DFT results

compound, symmetry, functional, remark, result, measured
ordered Ba0.5Sr0.5TiO3, "Fm-3m, No. 225", optB88-vdW, -, ΔEf -3.45 eV/atom, -
Ruddlesden-Popper Sr2TiO4, "I4/mmm, No. 139", vdW-DF2, without LO-TO splitting, ω_max(Γ) 520 cm-1, "highest zone-centre phonon = 578 cm⁻¹ (powder, Raman)"
klockmannite CuSe, -, BLYP, -, cell length a 4.111 Å; lattice parameter c 18.080 Å, "a = 3.976, c = 17.243 Å (B18)"
YCl3, C2/m, PBE0, -, calculated Eg (direct) 7.29 eV, -